* ScLaGeTe (#131): DFT-r2SCAN net magnetization 0.00 Bohr magnetons per atom
* SnAlNaP2 (#62): r2SCAN+rVV10 K0 48 GPa
* BeNi2Ta (#194): DFT-PBEsol net magnetization 0.00 Bohr magnetons per atom
* RhNiYbAs2(103) (#129), nonmagnetic calculation: DFT-r2SCAN γ_surf 1.04 J/m²
* Al2Fe2Ge(100) (#12): DFT-r2SCAN γ_surf 1.51 J/m²
* NbN (#129): DFT-r2SCAN mean atomic volume 10.7 Å^3/atom; vs expt.: NbN (Fm-3m): volume = 10.52 Å³/atom (diffraction)
* Re3B4 (#194): DFT-r2SCAN mean atomic volume 9.9 Å^3/atom
* P20S3 (#7): r2SCAN+rVV10 mean atomic volume 21.0 Å^3/atom